Simulation summary

Q: What does SevenNet-0 (machine-learned potential) give for TiSiO4 (space group F-43m)?
A: The volume per atom is 20.9 A^3/atom.

Task: estimate the PBE result for layered hexagonal AlN (space group P63/mmc) (+0.75% biaxial strain in the (10-10) plane).
Answer: volume per atom 10.0 A^3/atom
As measured, unstrained AlN (P63mc) has a volume of 10.43 Å³/atom (diffraction).

Q: What does rev-vdW-DF2 give for AuI (space group P42/ncm)?
A: The calculated bandgap energy is 1.30 eV.

Q: What does r2SCAN give for Ba2LaCu2TlO7 (space group Pmm2) (-0.5% uniaxial strain along [001])?
A: The E_strained − E_unstrained is 0.197 meV atom⁻¹ and the stress along the uniaxial loading direction (positive for tension) is -0.653 GPa.

Task: estimate the SevenNet-0 (machine-learned potential) result for 4H-germanium carbide (starting from P63mc structure 1).
Answer: volume per atom 12.2 A^3/atom

Task: estimate the PET-OMat-S (machine-learned potential) result for chromium orthoniobate (space group I-4m2) (ε_biax = +3% in the (001) plane).
Answer: E_strained − E_unstrained 22.99 meV atom⁻¹ and direction-averaged in-plane stress σ_ip (positive for tension) 9.543 GPa

Task: estimate the PBEsol result for Li2CdZnP2 (space group R3m) (+1% biaxial strain in the (0001) plane).
Answer: min. optical phonon freq. at Γ (imag. as negative) 76.26 1/cm

Task: estimate the PBE result for VAu4 (space group I4/m) (ε_biax = +1.2% in the (110) plane).
Answer: c-axis length 4.092 Å, theoretical density 16.07 g/cm³, average nearest-neighbour interatomic distance 2.855 Å, minimum first-shell distance around V 2.868 Å, longest V–neighbour distance in the first coordination sphere 2.931 Å and (110) out-of-plane strain -1.428 %
Experimentally, unstrained VAu4 (Ni4Mo type, I4/m) has c = 3.98 Å (ordered, body-centred tetragonal cell).